DFT results

zinc blende SiGe in F-43m by HSEsol => theoretical E_gap 1.10 eV; vs experiment: Si0.5Ge0.5 (alloy, amorphous): optical gap 1.43 eV (film, hydrogenated a-Si,Ge:H, about 50 at.% Ge, magnetron sputtered, Tauc plot)
PbZnSeTe in R3m, freestanding sheet, 1 layer by PBE+D3(BJ) => formation energy -0.16 eV atom⁻¹
2H-stannic sulfide in P-3m1 by PBE+D3(BJ) => directionally averaged hole effective mass (harmonic mean) 0.675 m₀
PtNiGe2 in Pmn2_1 by DFT (PBEsol) => a 3.598 Å, b lattice parameter 5.510 Å, length of lattice vector c 5.960 Å, calculated density 11.22 g/cm3, average nearest-neighbour interatomic distance 2.418 Å, shortest nearest-neighbor distance 2.409 Å
Ga2NP (11-20) in P3m1, 7.1 Å film by RPBE => ionization potential 5.29 eV
CdZnCl4 in C2/m by MACE-MPA-0+D3(BJ) (machine-learned potential) => lowest zone-centre optic mode frequency (negative when imaginary) 52.45 cm⁻¹
TaWN2 in Pmm2, under +1% of biaxial strain in the (010) plane ({11-20} on the underlying hexagonal axes) by DFT (PBE) => average DOS within approximately ±0.4 eV of the Fermi level 0.409 states/eV per atom
CdSnP2 (cadmium tin diphosphide) in P3m1, (11-20) slab, 8.3 Å film by DFT (PBEsol) => ionization potential 5.13 eV
Ti3Se4 (0001) in P6_3/m, 8.9 Å film by DFT (PBE) => E_vac − EF 4.48 eV
rutile-type silicon(IV) oxide by MACE-MPA-0 (machine-learned potential) => mean atomic volume 8.1 Å^3/atom; vs experiment: volume 7.77 Å³/atom (diffraction)
La2FeAlO6 in R-3, neutral Al vacancy, 40-atom cell by DFT (PBE) (remark: not the ground state) => net spin magnetization integrated over the cell 17 μB
KNaTe in Pnma, (001) surface, 14.1 Å film by BLYP => theoretical min. direct gap 1.940 eV
LaY5Al2O12 in Cm by r2SCAN meta-GGA => mean atomic volume 13.4 Å^3/atom
PbCdS2 (11-20) in R-3m, 4.0 Å film by PET-MAD-S 1.6 (machine-learned potential) => surface energy γ 0.25 J/m^2
LaYO3 in P-3m1, (11-20) surface, 7.5 Å film by r2SCAN meta-GGA => E_vac − E_CBM 1.03 eV
Ca2Mg4AsBi3 in P3m1 by DFT (PBEsol) => C13 23.21 GPa, C33 67.16 GPa, C44 29.61 GPa, ν (Hill average) 0.240
TiGaCl6, freestanding sheet by r2SCAN meta-GGA => ionization potential 5.79 eV
ZrPtGe2 in Pmn21, (010) surface, 12.4 Å film by r2SCAN+SOC => average DOS within approximately ±0.2 eV of the Fermi level 0.381 states/eV per atom
InGa2Se3 in Cm by r2SCAN+D3(BJ) => directionally averaged hole effective mass (harmonic mean) 0.274 m₀
Zn2SeTe (11-20) in R3m, 4.2 Å film by PBE0@PBE => theoretical E_gap 3.94 eV; vs experiment: bulk ZnSe0.5Te0.5 (alloy, F-43m): band gap 2.3 eV
WMoSe4 in P-6m2, In substitutional on W, 1 in 4 by PET-OMat-S (machine-learned potential) (remark: doubtful: it includes the strain energy of another functional's geometry) => energy of substitution 3.65 eV
beta-gallium monosulfide, freestanding sheet, 2 layers by PBE+D3(BJ) => E_vac − E_CBM 3.87 eV
In2Al2As3Sb in R3m, neutral In-on-Sb antisite, 32-atom cell, from the pure elements by MACE-MPA-0+D3(BJ) (machine-learned potential) => defect formation enthalpy ΔHf 1.00 eV
Ni2TiO4 (nickel orthotitanate) in Fd-3m, Al substitutional on Ti, 25% Al by DFT (PBEsol) => a 8.215 Å, average distance from the dopant site to its 4 nearest neighbors 1.811 Å, relative change in mean atomic volume -1.879 %